Computed values

1. CaPtAl3 (I4mm): DFT (PBEsol) atomic volume 19.4 A^3/atom
2. ZrMoP (#189): rMS-RPBEl atomic volume 15.9 A^3/atom
3. MnWB4 (Immm): MACE-MPA-0 (machine-learned potential) atomic volume 8.1 A^3/atom
4. monoclinic Ga$_2$S$_3$, P = 8 GPa: DFT (PBEsol) atomic volume 18.4 A^3/atom; vs observed: Ga2S3 (Cc) at ambient pressure: volume = 21.34 Å³/atom (294 K, diffraction)
5. Al$_2$BP$_3$ (#156), -0.5% isotropic strain within the (0001) plane: DFT (r2SCAN) atomic volume 17.4 A^3/atom
6. Sn$_7$Se$_5$Te$_2$ (#166): DFT (PBEsol) atomic volume 27.6 A^3/atom
7. Cd3HgSe3Te (Cm): hybrid DFT (HSE06) atomic volume 30.6 A^3/atom
8. L10 NiFe (P4/mmm): DFT-LDA atomic volume 10.3 A^3/atom; vs observed: volume = 11.49 Å³/atom (diffraction)